Computed values

Ti2NAs (P6_3/mmc, hexagonal) | LDA | volume: 12 Å³/atom
FeIr3 (P4/mmm, tetragonal) | BEEF-vdW | volume: 14 Å³/atom
D019 Fe3Ga (P63/mmc) | r²SCAN | volume: 12 Å³/atom; vs observed: Fe3Ga (Pm-3m): volume = 12.45 Å³/atom (diffraction)
beta-gallium nitride, +2% (110) biaxial strain | BEEF-vdW | volume: 12 Å³/atom; vs observed: unstrained GaN (P63mc): volume = 11.52 Å³/atom (diffraction)